| formula | symmetry | case | functional | remark | result | lab value |
|---|---|---|---|---|---|---|
| CdIn2SnAs4 | I-42m | electrons | HSE06 + SOC | - | Seebeck coefficient at 300 K (doping 1e+18 per cm³) -90 μV/K; Seebeck coefficient at 300 K (doping 1e+19 per cm³) -32 μV/K | - |
| rhombohedral Bi2GeSe4 | R3m, No. 160 | positive charge carriers (holes) | HSE06 + SOC | - | Seebeck coefficient at 600 K (doping 1e+18 per cm³) 30 μV/K; Seebeck coefficient at 600 K (doping 1e+19 per cm³) 51 μV/K; Seebeck coefficient at 600 K (doping 1e+20 per cm³) 123 μV/K; Seebeck coefficient at 600 K (doping 1e+21 per cm³) 45 μV/K | - |
| monoclinic BiNi2BP2O10 | P2_1/m, No. 11 | - | r2SCAN+U | - | rms displacement at 298 K (O, a) 0.079 Å; rms displacement at 298 K (O, b) 0.084 Å; rms displacement at 298 K (O, c) 0.082 Å | - |
| triclinic Sb3SeS3 | P-1, No. 2 | - | r2SCAN+rVV10 | - | states at Fermi level with spin-orbit coupling 0.16 per eV per atom | - |
| monoclinic PdSe2 | C2/c, No. 15 | - | r2SCAN + SOC | The undoped crystal's own electrons and holes change the coefficient by 10 μV/K or more up to 10¹⁹ per cm³ at 300 K, up to 10²⁰ at 600 K and up to 10²¹ at 900 K, and the second set's often at heavier doping and lower temperature too. Those values, of which some even have their sign reversed, hang on the gap, and on giving electrons and holes the same relaxation time. r2SCAN usually makes a gap too narrow. HSE06 gives these bands a gap of 0.71 eV | undoped Seebeck coefficient (third, 300 K) -110 μV/K; undoped Seebeck coefficient (third, 600 K) -70 μV/K; undoped Seebeck coefficient (third, 900 K) -74 μV/K | - |
| monoclinic Sr2InWO6 | P2_1/c, No. 14 | - | r2SCAN+U | without LO-TO splitting | top optical phonon 804 cm-1 | - |
| monoclinic BaAg2SnSe2S2 | C2, No. 5 | - | r2SCAN + SOC | The undoped crystal's own electrons and holes change the coefficient by 10 μV/K or more up to 10¹⁸ per cm³ at 900 K, and the second set's often at heavier doping and lower temperature too. Those values hang on the gap, and on giving electrons and holes the same relaxation time. r2SCAN usually makes a gap too narrow. HSE06 gives these bands a gap of 1.14 eV | undoped carriers of each sign (300 K) 3.6e+13 per cm³; undoped carriers of each sign (600 K) 4.4e+16 per cm³; undoped carriers of each sign (900 K) 6.6e+17 per cm³ | - |
| tetragonal Ca4Al6O12(SO4) | I-4, No. 82 | - | hybrid DFT (HSE06) | - | electronic permittivity 2.40; refractive index 1.55; birefringence 0.001; reflectance below the gap 0.046; electronic polarisability 30.1 Å³ per formula unit | Ca4Al6O12(SO4) (cubic, distorted sodalite type, I4132): refractive index 1.569 (at 589 nm) |
| tetragonal MgSnN2 | I-42d, No. 122 | at 600 K | DFT (r2SCAN) | - | median free path (heat carriers) 110 nm; median speed (heat carriers) 3.8 km/s; median lifetime (heat carriers) 26 ps | - |
| Sc2Co21B6 | Fm-3m | - | DFT (r2SCAN) | - | rms displacement along one axis at 298 K (Sc) 0.068 Å; rms displacement along one axis at 298 K (Co) 0.067 Å; rms displacement along one axis at 298 K (B) 0.079 Å | - |
| BeSiSb2 | I-42d | - | r2SCAN and r2SCAN+rVV10 | signs depend on the cell's orientation | ions' part of the Pockels coefficient (r63) 0.05 pm/V; ions' part of the Pockels coefficient (r41) 0.07 pm/V | - |
| triclinic C14H26N2O12Zn | P-1, No. 2 | positive charge carriers (holes) | r2SCAN + SOC | The holes are so heavy that they may hop rather than move in bands, which the calculation assumes | Seebeck coefficient at 600 K (doping 1e+18 per cm³) 711 μV/K; Seebeck coefficient at 600 K (doping 1e+19 per cm³) 512 μV/K; Seebeck coefficient at 600 K (doping 1e+20 per cm³) 312 μV/K; Seebeck coefficient at 600 K (doping 1e+21 per cm³) 98 μV/K | - |
| tetragonal In2SeS2 | I4_1md, No. 109 | n-type carriers | r2SCAN + SOC | - | Seebeck coefficient at 900 K (doping 1e+18 per cm³) -479 μV/K; Seebeck coefficient at 900 K (doping 1e+19 per cm³) -284 μV/K; Seebeck coefficient at 900 K (doping 1e+20 per cm³) -117 μV/K | - |
| tetragonal SrSnN2 | I-42d, No. 122 | - | DFT (r2SCAN) | has imaginary modes | most imaginary phonon frequency -38 cm-1; highest phonon frequency 698 cm-1; highest longitudinal phonon frequency at gamma 698 cm-1 | - |
| Y6PdBr10 | P-1 | - | HSE06 + SOC | - | undoped conductivity over relaxation time (best conducting, 600 K) 0.0077 ×10¹⁸ per Ω m s; undoped conductivity over relaxation time (best conducting, 900 K) 0.15 ×10¹⁸ per Ω m s; undoped conductivity over relaxation time (second, 600 K) 0.0066 ×10¹⁸ per Ω m s; undoped conductivity over relaxation time (second, 900 K) 0.13 ×10¹⁸ per Ω m s; undoped conductivity over relaxation time (third, 600 K) 0.0040 ×10¹⁸ per Ω m s; undoped conductivity over relaxation time (third, 900 K) 0.073 ×10¹⁸ per Ω m s | - |
| trigonal MgPdTeO6 | P-31c, No. 163 | at 300 K | DFT (r2SCAN) | - | median speed (heat carriers along the worst direction) 2.1 km/s; median lifetime (heat carriers along the worst direction) 14 ps | - |
| HfGeTe4 | Cmc21 | - | HSE06 + SOC | - | undoped conductivity over relaxation time (300 K) 5.5e-06 ×10¹⁸ per Ω m s; undoped conductivity over relaxation time (600 K) 0.0079 ×10¹⁸ per Ω m s; undoped conductivity over relaxation time (900 K) 0.11 ×10¹⁸ per Ω m s | - |
| Ca2Sb2O7 | Imma | electrons | r2SCAN + SOC | - | Seebeck coefficient at 300 K (doping 1e+18 per cm³) -357 μV/K; Seebeck coefficient at 300 K (doping 1e+19 per cm³) -172 μV/K; Seebeck coefficient at 300 K (doping 1e+20 per cm³) -49 μV/K | - |
| tetragonal RbSn2Br5 | I4/mcm, No. 140 | n-type carriers | HSE06 + SOC | - | Seebeck coefficient at 900 K (doping 1e+18 per cm³) -610 μV/K; Seebeck coefficient at 900 K (doping 1e+19 per cm³) -413 μV/K; Seebeck coefficient at 900 K (doping 1e+20 per cm³) -223 μV/K; Seebeck coefficient at 900 K (doping 1e+21 per cm³) -103 μV/K | - |
| tetragonal Pr2Ti2O5S2 | I4/mmm, No. 139 | positive charge carriers (holes) | hybrid DFT (HSE06) | - | Seebeck coefficient at 600 K (doping 1e+18 per cm³) 628 μV/K; Seebeck coefficient at 600 K (doping 1e+19 per cm³) 430 μV/K; Seebeck coefficient at 600 K (doping 1e+20 per cm³) 235 μV/K; Seebeck coefficient at 600 K (doping 1e+21 per cm³) 94 μV/K | - |
| monoclinic MgZnS2 | Cm, No. 8 | - | DFT (r2SCAN) | signs depend on the cell's orientation | piezoelectric strain coefficient (d31) -3.9 pC/N; piezoelectric strain coefficient (d32) 1.2 pC/N; piezoelectric strain coefficient (d33) 2.8 pC/N; piezoelectric strain coefficient (d35) -0.4 pC/N | - |
| rhombohedral ZnMnF6 | R-3, No. 148 | - | r2SCAN+U and HSE06 | - | highest polar longitudinal frequency 723 cm-1 | - |
| orthorhombic LaScO3 | Pnma | - | DFT (r2SCAN) | - | percent change of axes for 1 percent of volume (a) 0.37; percent change of axes for 1 percent of volume (b) 0.37; percent change of axes for 1 percent of volume (c) 0.26 | - |
| monoclinic Ta3SBr7 | Cm, No. 8 | - | r2SCAN+rVV10 | - | rms displacement along one axis at 0 K (Ta) 0.030 Å; rms displacement along one axis at 0 K (S) 0.046 Å; rms displacement along one axis at 0 K (Br) 0.043 Å | - |
| ZnP | P-1 | - | DFT (r2SCAN) | may be too low, without LO-TO splitting | highest phonon frequency 422 cm-1 | - |
| tetragonal AgInSiSe4 | I-4, No. 82 | - | r2SCAN+rVV10 and r2SCAN | - | electron Frohlich coupling 0.431; electron polaron binding 11 meV; electron polaron mass 0.21 m_e; hole Frohlich coupling 1.08; hole polaron binding 27 meV; hole polaron mass 1.4 m_e | - |
| orthorhombic Li4TiO4 | Cmcm, No. 63 | at 600 K | DFT (r2SCAN) | - | lattice thermal conductivity 4.9 W/(m K); isotopically pure lattice thermal conductivity 5.0 W/(m K); lattice thermal conductivity in 100 nm grains 4.1 W/(m K); lattice thermal diffusivity 1.3 mm²/s; isochoric heat capacity 3.81 MJ/(m³ K); heat capacity weighted anharmonic linewidth percent of frequency 5.4 | - |
| monoclinic Sr5Ca3Si4 | Pm, No. 6 | positive charge carriers (holes) | r2SCAN + SOC | The undoped crystal's own electrons and holes change the coefficient by 10 μV/K or more up to 10¹⁸ per cm³ at 600 K and up to 10¹⁹ at 900 K, and the second set's often at heavier doping and lower temperature too. Those values, of which some even have their sign reversed, hang on the gap, and on giving electrons and holes the same relaxation time. r2SCAN usually makes a gap too narrow. HSE06 gives these bands a gap of 0.84 eV | Seebeck coefficient at 600 K (doping 1e+18 per cm³) 597 μV/K; Seebeck coefficient at 600 K (doping 1e+19 per cm³) 474 μV/K; Seebeck coefficient at 600 K (doping 1e+20 per cm³) 278 μV/K; Seebeck coefficient at 600 K (doping 1e+21 per cm³) 100 μV/K | - |
| tetragonal Rb4Ca3H10 | I4/mmm, No. 139 | - | DFT (r2SCAN) | - | mean on site force constant (Rb) 25 N/m; mean on site force constant (Ca) 103 N/m; mean on site force constant (H) 36 N/m | - |
| Ba3SnTeS4 | Cmcm | - | r2SCAN+rVV10 | - | energy of formation -1.80 eV/atom | - |
| monoclinic InGa3N4 | Cm, No. 8 | at 300 K | DFT (r2SCAN) | - | lattice thermal conductivity (a) 70 W/(m K); lattice thermal conductivity (b) 94 W/(m K); lattice thermal conductivity (c) 76 W/(m K) | In0.25Ga0.75N (alloy, P63mc): thermal conductivity 2.8 W/(m K) (film, 608 nm, 295 K, time-domain thermoreflectance) |
| monoclinic BaAu2GeSe2S2 | C2, No. 5 | - | r2SCAN and r2SCAN+rVV10 | signs depend on the cell's orientation | electrons' part of the Pockels coefficient (r61) -1.97 pm/V; electrons' part of the Pockels coefficient (r43) 1.13 pm/V; electrons' part of the Pockels coefficient (r12) -1.86 pm/V; electrons' part of the Pockels coefficient (r63) 0.99 pm/V; electrons' part of the Pockels coefficient (r32) 1.13 pm/V; electrons' part of the Pockels coefficient (r52) 0.71 pm/V | - |